DFT results

Task: estimate the PBEsol+SOC result for MnPtNi6 in P4/mmm (periodic 1/1 multilayer).
Answer: net magnetization 0.8 μ_B/atom

Q: What does GGA-PBEsol give for Mg4CoCu3 in P4/mmm?
A: The net magnetization is 0.1 μ_B/atom.

Q: What does PET-OMat-S (machine-learned potential) give for W2Rh4CuNi in P4/mmm (periodic 1/1 multilayer)?
A: The formation energy is -0.2 eV per atom.

Q: What does GGA-PBEsol give for WIrCo2 in Amm2?
A: The computed bandgap is 0.0 eV.

Q: What does MACE-MPA-0 (machine-learned potential) give for TaPd3 in Pmmn?
A: The isotropic shear modulus μ (Hill approximation) is 75.09 GPa, the E_Hill is 200.3 GPa, the highest Γ-point phonon frequency of the simulation cell is 197.3 cm⁻¹, the Poisson's ratio ν_H in the Hill approximation is 0.333, the longitudinal sound velocity v_l (polycrystalline) is 4.739 km s⁻¹ and the S-wave velocity of the polycrystalline material is 2.369 km s⁻¹.

Task: estimate the HSE06+D3 result for a two-dimensional (2D) nanosheet of VSe2H (180°-twisted bilayer, Se-on-H stacking).
Answer: computed bandgap 1.9 eV

Task: estimate the HSE06+D3(BJ) result for 6R-TaS2 in R3m.
Answer: formation energy -1.3 eV per atom
As measured, TaS2 (P63/mmc) has a formation enthalpy of -354 kJ/mol (powder, Kubaschewski's thermochemical tables).

Q: What does GGA-PBEsol give for ZrPdPtSi2 in I-4m2?
A: The formation energy is -0.9 eV per atom.

Q: What does GAM give for FeCoNi2 in P4/mmm?
A: The atomic volume is 11 Å³/atom.

Q: What does r²SCAN give for BaHgO2 in R-3m?
A: The formation energy is -1.8 eV per atom.

Q: What does vdW-DF3-opt1 give for La2AgAuIn6 in P4mm (periodic 2/2 multilayer)?
A: The formation energy is -0.4 eV per atom.

Q: What does r²SCAN give for Ca2Co3Pb in R-3m (remark: doubtful: it includes the strain energy of another functional's geometry)?
A: The formation energy is 0.1 eV per atom.

Task: estimate the PBEsol+SOC result for TiNbCu4Al2 in P4/mmm (periodic 1/1 multilayer).
Answer: density of electronic states g(E) within roughly 0.4 eV on either side of the Fermi level 0.592 states/eV per atom, largest on-site spin moment 0.443 Bohr magnetons and maximum absolute local orbital moment 0.007 Bohr magnetons

Q: What does r²SCAN give for B2 VRu in Pm-3m?
A: The density of electronic states g(E) within roughly 0.4 eV on either side of the Fermi level is 1.522 states/eV per atom.

Task: estimate the vdW-DF-cx result for Ta6GaPt in Pm-3 (remark: doubtful: it includes the strain energy of another functional's geometry).
Answer: formation energy -0.3 eV per atom

Q: What does r²SCAN give for Pt10SnPb in Pmmm (1 + 1 superlattice)?
A: The formation energy is -0.1 eV per atom.

Q: What does HSE give for TaSbRh6 in P4/mmm (2 + 2 superlattice)?
A: The atomic volume is 15 Å³/atom.

Task: estimate the PET-OMAD-S (machine-learned potential) result for Hf4AgHgN2 in P-6m2 (periodic 1/1 multilayer).
Answer: isotropic shear modulus μ (Hill approximation) 64.69 GPa, E_Hill 169.6 GPa, highest Γ-point phonon frequency of the simulation cell 527.9 cm⁻¹, Poisson's ratio ν_H in the Hill approximation 0.311, longitudinal sound velocity v_l (polycrystalline) 4.140 km s⁻¹ and S-wave velocity of the polycrystalline material 2.168 km s⁻¹

Q: What does GGA-PBEsol give for MoWAg2CuAl3 in Pm (periodic 2/2 multilayer) (remark: doubtful: the average over energy may be far from the value at the Fermi level itself, and can even change the other way)?
A: The density of electronic states g(E) within roughly 0.4 eV on either side of the Fermi level is 0.603 states/eV per atom.

Q: What does HSE give for a sheet of PbAt2?
A: The VBM depth below vacuum is 6.4 eV.

Q: What does GGA-PBEsol give for Co2Cu2NiAg in Cm (2 + 2 superlattice)?
A: The mean interatomic distance between cobalt and its 12 nearest neighbouring atoms is 2.533 Å and the mean interatomic distance between copper and its 12 nearest neighbouring atoms is 2.570 Å.

Task: estimate the r²SCAN result for Zr2CuRh in Cmmm (periodic 2/2 multilayer) (remark: doubtful: it includes the strain energy of another functional's geometry).
Answer: formation energy -0.5 eV per atom

Task: estimate the HSE result for EuCaMgPAs in Cmc21.
Answer: largest on-site spin moment 6.710 Bohr magnetons

Task: estimate the GGA-PBEsol result for Nb6InSn in Pm-3 (periodic 1/1 multilayer) (remark: doubtful: the average over energy may be far from the value at the Fermi level itself, and can even change the other way).
Answer: density of electronic states g(E) within roughly 0.4 eV on either side of the Fermi level 1.238 states/eV per atom

Task: estimate the PET-OMat-S (machine-learned potential) result for HfZrCu2Sn4 in P4mm.
Answer: isotropic shear modulus μ (Hill approximation) 39.53 GPa, E_Hill 103.8 GPa, elastic constant C11 149.1 GPa, elastic constant C12 70.33 GPa, elastic constant C13 68.45 GPa and elastic constant C33 123.5 GPa

Task: estimate the r²SCAN+D3(BJ) result for HfSnS4 in C2/m.
Answer: formation energy -1.2 eV per atom

Task: estimate the HSE result for ordered ZrSi0.5Ge1.5 in Amm2.
Answer: atomic volume 18 Å³/atom

Q: What does LDA give for VMo2 in P-3m1?
A: The density of electronic states g(E) within roughly 0.4 eV on either side of the Fermi level is 0.628 states/eV per atom.

Q: What does MACE-MPA-0 (machine-learned potential) give for NbMoAs4 in P2/c (periodic 2/2 multilayer)?
A: The atomic volume is 18 Å³/atom.

Q: What does GGA-PBEsol give for Y6PdPtZn4 in Pmmm (1 + 1 superlattice)?
A: The atomic volume is 21 Å³/atom.

Task: estimate the SevenNet-l3i5 (machine-learned potential) result for K4Ge4As2SbP in Cm.
Answer: atomic volume 29 Å³/atom

Q: What does TM give for RuRhCo in Pmm2?
A: The net magnetization is 0.6 μ_B/atom.